Simulation summary

We ran DFT-r2SCAN on Al6AuCuLa6Si4 (P-62m, #189) ((0001)-plane biaxial strain: +4.5%) and found that its volume is 23.7 Å³/atom.
We ran DFT-PBEsol on MoIn (P4/nmm, #129) and found that its volume is 18.6 Å³/atom.
We ran PET-OMat-S (machine-learned potential) on A15 IrV3 and found that its volume is 13.7 Å³/atom. Experiment gives it a volume of 13.70 Å³/atom (diffraction).
When bismuth selenide (Bi2Se3) (C2/m, #12) (under an applied pressure of 1 GPa) is calculated with SevenNet-0+D3(BJ) (machine-learned potential), the volume is 26.4 Å³/atom. In the lab, Bi2Se3 (R-3m) at ambient pressure shows a volume of 28.38 Å³/atom (diffraction).
We ran DFT (LDA) on InBaO3 (Pm-3m, #221) and found that its volume is 14.4 Å³/atom.
When Fe2Y2CGe2 (C2/m, #12) is calculated with BEEF-vdW, the volume is 16.3 Å³/atom.
We ran DFT-PBEsol on Pb2CdSnTe4 (R-3m) and found that its volume is 31.1 Å³/atom.
When AlIn3As2Sb2 (P-4m2, #115) is calculated with DFT-r2SCAN, the volume is 30.0 Å³/atom.